Simulation summary

- ZrSe2Cl2, F_{Cl} in a sheet, 25% F-doped: HSE06 unit-cell parameter a 6.331 Å, b 12.04 Å, thickness between the outermost atoms 4.255 Å, average nearest-neighbor distance at the 2-coordinate dopant site 2.173 Å, ΔA_atom/A_atom -4.685 %
- LaCo5P3 (Cmcm), As substituting for P (6-fold site), 1 in 12: r²SCAN unit-cell parameter a 3.618 Å, b 11.40 Å, cell length c 11.38 Å, average nearest-neighbor distance at the 6-coordinate dopant site 2.351 Å, change in average atomic volume 0.902 %
- θ-Al2Cu (I4/mcm, no. 140), Mg_{Cu}, 25% Mg-doped: r²SCAN unit-cell parameter a 6.142 Å, cell length c 4.920 Å, average nearest-neighbor distance at the 10-coordinate dopant site 2.685 Å, change in average atomic volume 7.443 %
- tetragonal KNaS (P4/nmm, no. 129): r²SCAN unit-cell parameter a 4.571 Å, cell length c 7.400 Å
- Sc2TaNbO8 (C2), N substituting for O (site 4 of 4), 1 in 32: HSE06 unit-cell parameter a 6.792 Å, b 10.62 Å, cell length c 4.930 Å, mean separation between the doped site and its nearest neighbour (NN) 1.953 Å, change in average atomic volume 0.543 %
- monoclinic MgSnP2O8 (C2/m, no. 12), Si_{P}, 1/6 substitution: HSE06 unit-cell parameter a 7.983 Å, b 5.270 Å, cell length c 6.552 Å, average nearest-neighbor distance at the 4-coordinate dopant site 1.627 Å, change in average atomic volume -0.413 %
- hexagonal La3HfBi5 (P63/mcm, no. 193), Zr_{La}, 1/12 substitution: r²SCAN unit-cell parameter a 9.820 Å, cell length c 6.527 Å, average nearest-neighbor distance at the 9-coordinate dopant site 3.332 Å, change in average atomic volume -1.587 %
- Ta3Si2 (P4/mbm): r²SCAN unit-cell parameter a 6.680 Å, cell length c 3.501 Å
- cubic TaRu2Fe (Fm-3m, no. 225): r²SCAN unit-cell parameter a 6.152 Å
- hexagonal Fe3Sn, Mg_{Fe}, 1/18 substitution: r²SCAN unit-cell parameter a 5.532 Å, cell length c 4.363 Å, average nearest-neighbor distance at the 12-coordinate dopant site 2.766 Å, change in average atomic volume 2.192 %
- tetragonal Ta2RuNiSn2 (I-42d, no. 122): r²SCAN unit-cell parameter a 6.082 Å, cell length c 12.12 Å
- hexagonal TaNb4V2N7 (P-6m2, no. 187), C_{N} (site 2 of 4), 14.3% C-doped: r²SCAN unit-cell parameter a 2.912 Å, cell length c 19.66 Å, average nearest-neighbor distance at the 6-coordinate dopant site 2.210 Å, change in average atomic volume 0.796 %
- orthorhombic TaTi15Ru12Cu4 (Fmmm, no. 69): r²SCAN unit-cell parameter a 8.661 Å, b 12.30 Å, cell length c 17.36 Å
- MAX-phase Ti2GaC, Sn_{Ga}, 1/8 substitution: r²SCAN unit-cell parameter a 3.078 Å, cell length c 13.42 Å, average nearest-neighbor distance at the 12-coordinate dopant site 2.978 Å, change in average atomic volume 1.139 %
- tetragonal Hf2ZrTiO8 (P-42m, no. 111): r²SCAN unit-cell parameter a 5.039 Å, cell length c 5.063 Å
- trigonal Cd5HgS3Se3 (P3m1, no. 156), Ga_{Hg}, 1/4 substitution: r²SCAN unit-cell parameter a 4.254 Å, cell length c 20.76 Å, average nearest-neighbor distance at the 4-coordinate dopant site 2.461 Å, change in average atomic volume -0.304 %
- tetragonal TaAu2Cu (P4mm, no. 99): r²SCAN unit-cell parameter a 2.871 Å, cell length c 7.791 Å, calculated density 16.51 g/cc, average distance from each atom to its closest neighbor 2.736 Å, shortest interatomic distance d_min 2.677 Å
- monoclinic Pb4Sn3S4Se3 (Cm, no. 8): GGA-PBEsol unit-cell parameter a 7.245 Å, b 4.187 Å, cell length c 24.07 Å
- hexagonal Pt3In2 (P63/mmc, no. 194), Rh_{Pt}, 1/24 substitution: r²SCAN unit-cell parameter a 5.608 Å, cell length c 13.81 Å, average nearest-neighbor distance at the 11-coordinate dopant site 2.808 Å, change in average atomic volume -0.234 %
- anatase TiO2 (I41/amd, no. 141): r²SCAN unit-cell parameter a 3.786 Å, cell length c 9.590 Å, calculated density 3.858 g/cc, average distance from each atom to its closest neighbor 1.937 Å, shortest interatomic distance d_min 1.937 Å [expt.: a = 3.784, c = 9.507 Å (anatase), density = 3.8 g/cm³ (anatase)]
- antiperovskite MgCo3C, Cu_{Mg}, 12.5% Cu-doped: GGA-PBEsol unit-cell parameter a 3.721 Å, average nearest-neighbor distance at the 12-coordinate dopant site 2.589 Å, change in average atomic volume -0.537 %
- monoclinic La2Ti2SiO9 (C2/m, no. 12), Hf_{La} (19-fold site), 1/4 substitution: GGA-PBEsol unit-cell parameter a 16.90 Å, b 5.690 Å, cell length c 7.703 Å, mean separation between the doped site and its nearest neighbour (NN) 2.003 Å, change in average atomic volume -1.927 %
- SrCaPdGa (C2): r²SCAN unit-cell parameter a 4.402 Å, b 11.44 Å, cell length c 4.400 Å
- rhombohedral LiBa5Nb4O15 (R-3m, no. 166): r²SCAN unit-cell parameter a 5.804 Å, cell length c 35.75 Å [expt.: a = 5.801, c = 35.675 Å (298 K, diffraction)]
- cubic V2MoFe (Fm-3m, no. 225), Mn_{Fe}, 1/8 substitution: r²SCAN unit-cell parameter a 5.905 Å, average nearest-neighbor distance at the 8-coordinate dopant site 2.549 Å, change in average atomic volume 0.105 %
- orthorhombic CdGa2O4 (Ama2, no. 40), F_{O} (site 1 of 3), 1/24 substitution: r²SCAN unit-cell parameter a 8.470 Å, b 8.458 Å, cell length c 5.311 Å, average nearest-neighbor distance at the 2-coordinate dopant site 1.948 Å, change in average atomic volume 2.450 %
- monoclinic In5Al2As4Sb3 (Cm, no. 8), Ga_{Al} (next to 3 As and 1 Sb), 1/6 substitution: r²SCAN unit-cell parameter a 7.575 Å, b 4.373 Å, cell length c 25.19 Å, average nearest-neighbor distance at the 4-coordinate dopant site 2.633 Å, change in average atomic volume 0.050 %
- β-TeO3, Pd_{Te}, 1/8 substitution: r²SCAN unit-cell parameter a 4.917 Å, cell length c 13.09 Å, average nearest-neighbor distance at the 6-coordinate dopant site 1.961 Å, change in average atomic volume -0.573 %
- Sr5Si4, (010) film, about 7 Å thick: GGA-PBEsol unit-cell parameter a 10.29 Å, b 11.21 Å, average distance from each atom to its closest neighbor 2.844 Å, thickness between the outermost atoms 5.181 Å
- rhombohedral Na2SrPbCl6 (R3, no. 146): r²SCAN unit-cell parameter a 7.203 Å, cell length c 19.08 Å
- trigonal Ta2Sn4Pt2PSe15 (P3m1, no. 156), distant dopant pair: r2SCAN+rVV10 unit-cell parameter a 7.453 Å, cell length c 23.64 Å, shortest P–P distance 4.836 Å
- trigonal Nb3WSi2C6 (P3m1, no. 156), Sn_{Si} (site 1 of 2), 1/6 substitution: r²SCAN unit-cell parameter a 3.269 Å, cell length c 16.85 Å, average nearest-neighbor distance at the 4-coordinate dopant site 2.209 Å, change in average atomic volume 2.250 %